Simulation summary

[PET-OMAD-S (machine-learned potential)] hexagonal SiO2 (P6222), uniaxially strained by -2% along [11-20]: volume = 13.8 A^3/atom [lab value: unstrained SiO2 (P6222): volume = 13.23 Å³/atom (diffraction)]
[PET-OMat-S (machine-learned potential)] hexagonal MoP (P63/mmc): volume = 14.5 A^3/atom [lab value: MoP (P-6m2): volume = 14.35 Å³/atom (diffraction)]
[DFT-PBE] rhombohedral Na2Ba6BiAsO12 (R-3) (remark: doubtful: it includes the strain energy of another functional's geometry): formation energy = -2.14 eV atom⁻¹
[DFT-PBEsol] rhombohedral Cu6InAuS4 (R-3): a = 5.713 Å, density = 7.067 g/cm3, average nearest-neighbor distance = 2.410 Å
[HSE06+D3(BJ)-ATM] hexagonal Mg4As2Te (P-6m2), cell parameters taken from Mg4As2Se: calculated E_g (direct) = 1.792 eV
[DFT-r2SCAN] B4N3P (P-43m): m_e* = 0.35 m0
[PET-MAD-S 1.6+D3(BJ) (machine-learned potential)] rhombohedral Ru4Ge3Pb (R3): formation energy = -0.04 eV atom⁻¹
[DFT-PBE] rhombohedral AgCuBr2 (R3m): m_e* = 0.14 m0
[DFT (LDA)] cubic RbPbBr3 (Pm-3m), pressure: 2 GPa: calculated bandgap = 1.26 eV
[PBE+D3(BJ)] monoclinic WMoS2Se2 (Cm), +0.5% (100) biaxial strain: calculated bandgap = 0.66 eV [lab value: WMoS2Se2 (alloy, P63/mmc): optical gap = 1.74 eV (nanostructure, UV-Vis absorbance)]
[DFT-PBEsol] Ga2Sb2S3Te3, sheet: calculated E_g (direct) = 0.493 eV
[DFT-PBE] tetragonal TlTe (I4/mcm), -2% (100) biaxial strain (remark: doubtful): DOS near E_F (about ±0.4 eV) = 0.219 states/eV per atom, energy relative to the unstrained structure = 3.838 meV atom⁻¹
[DFT-PBEsol] monoclinic LaCu2AlO4 (C2/m): m_e* = 0.53 m0
[HSE06@PBE] SnMgO2 (P4mm): calculated bandgap = 2.29 eV
[DFT-r2SCAN] orthorhombic YSc2N3 (Immm), uniaxially strained by -0.5% along [100]: lowest zone-centre optic mode frequency (negative when imaginary) = 170.6 cm^-1
[DFT-r2SCAN] fluorite-type PtGa2 (Fm-3m): volume = 17.4 A^3/atom [lab value: volume = 17.21 Å³/atom (diffraction)]
[DFT (LDA)] Na3As-type K3As (P63/mmc): Voigt–Reuss–Hill shear modulus = 8.17 GPa, Young's modulus (Voigt–Reuss–Hill average) = 21.03 GPa, single-crystal elastic constant C11 = 30.37 GPa, single-crystal elastic constant C12 = 14.92 GPa, single-crystal elastic constant C13 = 5.18 GPa
[DFT-PBEsol] monoclinic AlGa3O6 (Cm): Al-site bond length averaged over the 6 nearest neighbours = 2.202 Å
[DFT-r2SCAN] B32 LiAl, pressure: 4 GPa: volume = 14.8 A^3/atom
[DFT-PBE] tetragonal HfZrSe4 (I-4m2), uniaxially strained by +1.5% along [001] (remark: doubtful: the gap is so narrow that the bands may be crossed or inverted): calculated bandgap = 0.10 eV
[DFT-PBEsol] orthorhombic Au5In (Pmm2): formation energy = -0.03 eV atom⁻¹
[DFT-PBE] monoclinic InAl3O6 (Cm): volume = 10.9 A^3/atom
[PBE+U] Zn2VAs2O9 (I4cm): a = 9.261 Å, unit-cell edge length c = 9.666 Å
[SevenNet-0 (machine-learned potential)] orthorhombic HfZrN2 (Pmmn), -2% (001) biaxial strain: energy relative to the unstrained structure = 13.56 meV atom⁻¹, ⟨σ_∥⟩ (tension positive) = -9.280 GPa
[DFT (LDA)] PtAl2 (P4/mmm): volume = 17.0 A^3/atom [lab value: PtAl2 (Fm-3m): volume = 17.20 Å³/atom (diffraction)]
[DFT-PBEsol] rhombohedral InGaAl2O6 (R3), [11-20] axis strained by +3%, remaining dimensions unchanged: m_e* = 0.29 m0
[RPBE] trigonal Co5Ni3SiGe3 (P3m1): calculated bandgap = 0.00 eV
[PET-MAD-S 1.6 (machine-learned potential)] PdAu2In3 (R3m): formation energy = -0.25 eV atom⁻¹
[DFT-PBE] tetragonal MgZnTe2 (P-4m2): volume = 32.0 A^3/atom
[DFT-r2SCAN] Sn2ZrGeS4Se4 (C2): m_e* = 0.80 m0
[MACE-MPA-0+D3(BJ) (machine-learned potential)] rhombohedral Zn2SnGeO6 (R3): single-crystal elastic constant C44 = 81.29 GPa, Poisson's ratio (Voigt–Reuss–Hill average) = 0.305, isotropic aggregate V_P = 6.858 km s⁻¹, aggregate shear-wave velocity V_S = 3.629 km s⁻¹, θ_D from the mean sound velocity = 549.5 K
[DFT (LDA)] hexagonal Y2InGaO6 (P-6m2): volume = 12.9 A^3/atom